r2SCAN meta-GGA predicts that monoclinic Sc2Ni2Be (space group C2/c, #15) has a volume per atom of 15 Å³/atom.

r2SCAN meta-GGA predicts that orthorhombic Tl2Ba2CuO6 (space group Cmce, #64) has a volume per atom of 16 Å³/atom. In experiments on it, the volume is 15.87 Å³/atom (diffraction).

r2SCAN meta-GGA gives Pt4Au2Si7 (space group C2/m) a volume per atom of 16 Å³/atom.

r2SCAN meta-GGA predicts that tetragonal Mg4TaPd5 (space group P4/mmm, #123) has a volume per atom of 16 Å³/atom.

r2SCAN meta-GGA predicts that hexagonal Lu3Ni7B2 (space group P63/mmc, #194) has a volume per atom of 13 Å³/atom.

r2SCAN meta-GGA gives monoclinic CaCu3(P2O7)2 (space group P21/c, #14) a volume per atom of 11 Å³/atom.

r2SCAN+rVV10 gives monoclinic Cs2Ho2PuS6 (space group C2/m, #12) a volume per atom of 31 Å³/atom.

r2SCAN meta-GGA gives orthorhombic BaPd2GaAl2 (space group Cmcm, #63) a volume per atom of 20 Å³/atom.